{"compound": "ordered In0.5Ga0.5Sb", "space_group": "P-4m2, tetragonal", "system": "neutral Sb-site vacancy (V_Sb) (next to 2 Ga and 2 In), supercell of 24 atoms", "method": "GGA-PBE", "mean outward NN displacement Δr around the defect [Å]": -0.026, "largest displacement magnitude among host-lattice atoms [Å]": 1.007}
{"compound": "SmSI-type HfNCl", "system": "neutral Li at an interstitial site (Li_i), 24-atom supercell, +1.6% in-plane biaxial strain, (0001)-oriented in the ordered crystal's frame", "method": "DFT-LDA", "calculated largest gap near EF [eV]": 1.991, "calculated gap between the highest occupied and lowest unoccupied levels [eV]": 0.000, "observed": "undoped HfNCl (β, R-3m): band gap = 3.5 eV (indirect, approximate)"}
{"compound": "CdZn3O4", "space_group": "P3m1", "system": "(11-20) surface, 5.0 Å film", "method": "PBEsol+D3", "calculated electronic band gap [eV]": 1.46, "observed": "CdZn3O4 (alloy, P63mc): band gap = 2.46 eV (film, near-band-edge luminescence)"}
{"compound": "Zn4RbAs3", "space_group": "P4/mmm, tetragonal", "system": "Si substitutional on As (Si_As) (8-fold site), substituted fraction x = 1/12", "method": "SevenNet-0+D3(BJ) (machine-learned potential)", "ΔE_sub [eV]": 0.53}
{"compound": "(111)-oriented L12-ordered PtFe3 surface", "system": "d_slab = 6.5 Å", "method": "GGA-PBE", "surface energy σ [J/m2]": 1.91}
{"compound": "HgIn", "space_group": "R-3m", "system": "Pb substituting for In, 1 in 16", "method": "GGA-PBEsol", "remark": "doubtful: the k-mesh, or the interpolation on it, may be too coarse", "average DOS within approximately ±0.4 eV of the Fermi level [states/eV per atom]": 0.397}
{"compound": "Hf3Ti3Cr2N8", "space_group": "Immm", "method": "PET-OMat-S (machine-learned potential)", "VRH shear modulus G [GPa]": 127.0, "polycrystalline Young's modulus (Hill) [GPa]": 325.4, "frequency of the highest optical mode at Γ in the computed cell [cm⁻¹]": 620.8, "ΔE_mix vs. P4/mmm Ti3CrN4 and P4/mmm Hf3CrN4 [meV/atom]": 12.49, "ν (Hill average)": 0.281, "longitudinal acoustic velocity (polycrystalline average) [km/s]": 6.815}
{"compound": "Al5GaN6", "space_group": "P3m1, trigonal", "method": "GGA-PBEsol", "lattice parameter a [Å]": 3.110, "cell parameter along the c axis [Å]": 15.23}
{"compound": "Sn4S5Se3", "space_group": "R3m", "method": "GGA-PBEsol", "average electron effective mass [mₑ]": 0.34}
{"compound": "TaTiCN", "space_group": "R3m, rhombohedral", "system": "P substitutional on N (P_N), with 25% phosphorus", "method": "r2SCAN meta-GGA", "lattice parameter a [Å]": 3.154, "cell parameter along the c axis [Å]": 15.56, "⟨d⟩ from the doped site to its 6 NNs [Å]": 2.393, "ΔV_atom/V_atom [%]": 6.948}
{"compound": "LiP5", "space_group": "Pna21, orthorhombic", "system": "Ge substitutional on P (Ge_P) (site 5 of 5), substituted fraction x = 1/20", "method": "HSE06 hybrid DFT", "remark": "doubtful", "calculated largest gap near EF [eV]": 0.919}
{"compound": "WNbS2Se2", "space_group": "P-6m2, hexagonal", "system": "neutral S on the Se site (S_Se), 24-atom cell, μi = μi(pure element)", "method": "PBE+D3(BJ)", "energy of formation [eV]": -0.62}
{"compound": "TiC", "system": "thin (001)-oriented layer, ~13 Å thick, outermost Ti replaced by Hf", "method": "GGA-PBEsol", "nearest-neighbor distance averaged over all atoms [Å]": 2.134, "thickness excluding van der Waals radii [Å]": 11.10, "minimum distance d_min from a substitution site to any atom in the rest of the slab [Å]": 2.153}
{"compound": "LiNbO3-type MgSiO3", "system": "neutral Si-site vacancy (V_Si), supercell of 40 atoms", "method": "PBEsol+D3(BJ)", "total magnetic moment per cell [μB]": 4, "maximum spin magnetic moment on a single atom [μB]": 0.500}
{"compound": "AgMg3", "space_group": "P63/mmc", "system": "(0001) surface, 12.2 Å film", "method": "GGA-PBEsol", "workfunction [eV]": 3.95}
{"compound": "Pt5NiFe2", "space_group": "I4/mmm, tetragonal", "method": "GGA-PBEsol", "mean atomic volume [Å³ per atom]": 13.8}